First-principles data

Task: estimate the r2SCAN+D4 result for MgSiSb₂ [Pna2₁, No. 33].
Answer: average volume per atom 30.0 Å3/atom

Q: What does PBEsol give for ScInAl₂O₆ [P3̄m1, No. 164] (at 3 gigapascals)?
A: The average volume per atom is 10.5 Å3/atom.

Task: estimate the PET-OMAD-S (machine-learned potential) result for MgAg₅Cd₄ [P4/mmm, No. 123] (-2% isotropic strain within the (110) plane).
Answer: average volume per atom 17.6 Å3/atom

Q: What does vdW-DF-cx give for 1T-HfSe₂ (at 4 gigapascals)?
A: The average volume per atom is 22.3 Å3/atom.

Task: estimate the PBE result for Hf₃ZrO₈ [Amm2, No. 38].
Answer: average volume per atom 11.3 Å3/atom

Experiment gives unstrained CuCl (P63mc) a volume of 21.25 Å³/atom (diffraction).
Task: estimate the PET-OMAD-S+D3(BJ) (machine-learned potential) result for wurtzite CuCl [P63mc] (-0.8% uniaxial strain along [1-100]).
Answer: average volume per atom 17.8 Å3/atom

Q: What does CHGNet 0.3.0 (machine-learned potential) give for In3GaP2As2 [Amm2] (at 0.5 GPa)?
A: The average volume per atom is 26.0 Å3/atom.

Task: estimate the PBE result for TiSnN₂ [R3̄m, No. 166] (at 7.5 gigapascals).
Answer: average volume per atom 12.0 Å3/atom

Q: What does LDA give for GeSnO₄ [Cmmm, No. 65]?
A: The average volume per atom is 10.5 Å3/atom.

In experiments on HfO2 (P21/c), the volume is 11.53 Å³/atom (diffraction).
Task: estimate the AM05 result for anatase HfO₂.
Answer: average volume per atom 14.0 Å3/atom

Task: estimate the PBEsol result for Ca2BiNbO6 [I4/m].
Answer: average volume per atom 13.9 Å3/atom

Q: What does PBE+D3(BJ) give for Sn₂NbSe₃Te₃ [P3m1, No. 156]?
A: The average volume per atom is 25.9 Å3/atom.

Q: What does LDA give for Hf3Si3P8 [Imm2]?
A: The average volume per atom is 19.0 Å3/atom.

Task: estimate the PBEsol result for HfSeN₂S [I4̄m2, No. 119] (remark: doubtful).
Answer: average volume per atom 15.5 Å3/atom

In experiments on Ti2O3 (R-3c), the volume is 10.44 Å³/atom (diffraction).
Q: What does GFN1-xTB (tight binding) give for corundum-type Ti₂O₃ [R3̄c, No. 167]?
A: The average volume per atom is 9.5 Å3/atom.

In the lab, CuTlSe2 (I-42d) shows a volume of 24.81 Å³/atom (diffraction).
Q: What does PBE give for chalcopyrite CuTlSe₂?
A: The average volume per atom is 26.7 Å3/atom.